Simulation summary

Q: What does r2SCAN meta-GGA give for Cd2 S4 Si1 in No. 70?
A: The calculated minimum vertical gap between the valence and conduction bands is 2.06 eV.

Task: estimate the HSE06 hybrid DFT result for LiCuCdSiSe4 in P21/c.
Answer: calculated minimum vertical gap between the valence and conduction bands 2.38 eV and calculated band gap with SOC 2.30 eV

Q: What does HSE06 hybrid DFT give for B1 C1 N1 in No. 9?
A: The calculated minimum vertical gap between the valence and conduction bands is 1.83 eV.

Q: What does HSE06 hybrid DFT give for In3 Lu1 O6 in No. 24?
A: The calculated minimum vertical gap between the valence and conduction bands is 3.13 eV and the calculated band gap with SOC is 3.13 eV.

Q: What does HSE06 hybrid DFT give for Ga1 O3 Ta1 in No. 221?
A: The calculated minimum vertical gap between the valence and conduction bands is 1.74 eV and the mass density is 7.84 g/cc.

Task: estimate the HSE06 hybrid DFT result for O6 Pd1 Zn4 in No. 12.
Answer: calculated minimum vertical gap between the valence and conduction bands 3.06 eV, calculated band gap with SOC 2.85 eV, mass density 6.51 g/cc and decomposition energy (negative if stable) 128 meV atom⁻¹

Task: estimate the HSE06 hybrid DFT result for Ge1 Hf1 Na2 O5 in No. 129.
Answer: calculated minimum vertical gap between the valence and conduction bands 5.85 eV

Task: estimate the r2SCAN+rVV10 result for F6 In2 Si1 in No. 225.
Answer: calculated minimum vertical gap between the valence and conduction bands 3.92 eV

Q: What does r2SCAN meta-GGA give for Co2 Ge1 Hf1 in No. 63?
A: The calculated minimum vertical gap between the valence and conduction bands is 0.46 eV.

Q: What does HSE06 hybrid DFT give for Rb2MgO2 in Ibam?
A: The calculated minimum vertical gap between the valence and conduction bands is 4.52 eV.

Q: What does HSE06 hybrid DFT give for Cu1 K1 S3 Zr1 in No. 63?
A: The calculated minimum vertical gap between the valence and conduction bands is 1.52 eV and the calculated band gap with SOC is 1.48 eV.
As measured, it has a band gap of 1.4 eV (powder, diffuse reflectance).

Task: estimate the HSE06 hybrid DFT result for Lu2 O7 Si2 in No. 227.
Answer: calculated minimum vertical gap between the valence and conduction bands 7.17 eV and calculated band gap with SOC 6.99 eV
In the lab, Lu2 O7 Si2 (C2/m) shows an optical gap of 7.15 eV (10 K, exciton peak in synchrotron VUV luminescence excitation).